{"formula": "Bi2 S1 Se2", "sg": "R-3m", "xc": "rVV10", "remark": "without LO-TO splitting", "highest optical phonon frequency at Γ [cm-1]": 204}
{"formula": "Co2 Ge2 Ni1", "sg": "R3m", "case": "ε_[11-20] = +0.8%, uniaxial", "xc": "SevenNet-l3i5 (machine-learned potential)", "remark": "without LO-TO splitting", "highest optical phonon frequency at Γ [cm-1]": 265}
{"formula": "K6 O1 Zn3", "sg": "C2/m", "xc": "GGA-PBEsol", "remark": "without LO-TO splitting", "highest optical phonon frequency at Γ [cm-1]": 276}
{"formula": "zinc-blende HgTe", "case": "ε_[111] = +1%, uniaxial", "xc": "rev-vdW-DF2", "remark": "without LO-TO splitting", "highest optical phonon frequency at Γ [cm-1]": 103, "measured": "HgTe (zinc blende, F-43m): highest zone-centre phonon 116 cm⁻¹ (film, 1.5 K, resonant Raman scattering)"}
{"formula": "Au1 Ga1 Zr1", "sg": "F-43m", "xc": "r2SCAN meta-GGA", "remark": "without LO-TO splitting", "highest optical phonon frequency at Γ [cm-1]": 196}
{"formula": "Ga5P4As", "sg": "R3m", "case": "on the lattice of Ga5P4Sb", "xc": "SevenNet-0 (machine-learned potential)", "remark": "without LO-TO splitting", "highest optical phonon frequency at Γ [cm-1]": 323}
{"formula": "Hf2 Pt1 S1 Se3 Te2", "sg": "Cm", "case": "ε_biax = +2% in the (001) plane", "xc": "rVV10", "remark": "without LO-TO splitting", "highest optical phonon frequency at Γ [cm-1]": 333}
{"formula": "Al1 Ga1 In1 P3", "sg": "P3m1", "xc": "PET-OMAD-S (machine-learned potential)", "remark": "without LO-TO splitting", "highest optical phonon frequency at Γ [cm-1]": 428}
{"formula": "Ge1 Pd1", "sg": "P2_13", "case": "under 5 GPa pressure", "xc": "PET-OMAD-S (machine-learned potential)", "remark": "without LO-TO splitting", "highest optical phonon frequency at Γ [cm-1]": 209}
{"formula": "RbO3", "sg": "P21", "xc": "HSE12", "remark": "doubtful: it relaxed to a cell whose proportions differ from the given one's by over 8%; without LO-TO splitting", "highest optical phonon frequency at Γ [cm-1]": 1164}
{"formula": "HfMoSi2C4", "sg": "P3m1", "xc": "SOGGA11", "remark": "without LO-TO splitting", "highest optical phonon frequency at Γ [cm-1]": 904}
{"formula": "Ag1 Cd1 La1 Sb2", "sg": "P3m1", "xc": "r2SCAN meta-GGA", "remark": "without LO-TO splitting", "highest optical phonon frequency at Γ [cm-1]": 143}
{"formula": "Ca1 Cs2 F2 H2", "sg": "I4/mmm", "case": "under 1 GPa pressure", "xc": "optB88-vdW", "remark": "without LO-TO splitting", "highest optical phonon frequency at Γ [cm-1]": 1003}
{"formula": "Li1 S2 Y1", "sg": "R3m", "xc": "GGA-PBEsol", "remark": "without LO-TO splitting", "highest optical phonon frequency at Γ [cm-1]": 323}
{"formula": "Cs1 O4 Rb1 Y2", "sg": "P-6m2", "xc": "r2SCAN meta-GGA", "remark": "without LO-TO splitting", "highest optical phonon frequency at Γ [cm-1]": 505}
{"formula": "Co7Cu", "sg": "Fm-3m", "xc": "EAM (force field)", "remark": "without LO-TO splitting", "highest optical phonon frequency at Γ [cm-1]": 314}
{"formula": "Cd1 Pb2 Se4 Sn1", "sg": "R3m", "case": "under uniaxial strain of +1.6% in the [0001] direction, other dimensions fixed", "xc": "HSE06 hybrid DFT", "remark": "without LO-TO splitting", "highest optical phonon frequency at Γ [cm-1]": 160}
{"formula": "In1 Pd1 Pt1", "sg": "C2/m", "xc": "PET-OMAD-S (machine-learned potential)", "remark": "without LO-TO splitting", "highest optical phonon frequency at Γ [cm-1]": 189}
{"formula": "SrBi2O6", "sg": "P-31m", "case": "+1.5% biaxial strain in the (10-10) plane", "xc": "HSE06 hybrid DFT", "remark": "without LO-TO splitting", "highest optical phonon frequency at Γ [cm-1]": 591}
{"formula": "Ag1 Ga2 Pt1 Ti2", "sg": "P-6m2", "xc": "SevenNet-l3i5 (machine-learned potential)", "remark": "without LO-TO splitting", "highest optical phonon frequency at Γ [cm-1]": 221}
{"formula": "D022 NbAl3", "xc": "r2SCAN meta-GGA", "remark": "without LO-TO splitting", "highest optical phonon frequency at Γ [cm-1]": 366}
{"formula": "Cu1 La2 Li1 O2 S2", "sg": "P-4m2", "case": "ε_biax = -1.6% in the (100) plane", "xc": "r2SCAN+D4", "remark": "without LO-TO splitting", "highest optical phonon frequency at Γ [cm-1]": 497}
{"formula": "Ca2PtAu", "sg": "Amm2", "xc": "PET-OMat-S (machine-learned potential)", "remark": "without LO-TO splitting", "highest optical phonon frequency at Γ [cm-1]": 203}
{"formula": "Hf2S2SeTe", "sg": "P3m1", "case": "on the lattice of Ti2S2SeTe", "xc": "rVV10", "remark": "without LO-TO splitting", "highest optical phonon frequency at Γ [cm-1]": 337}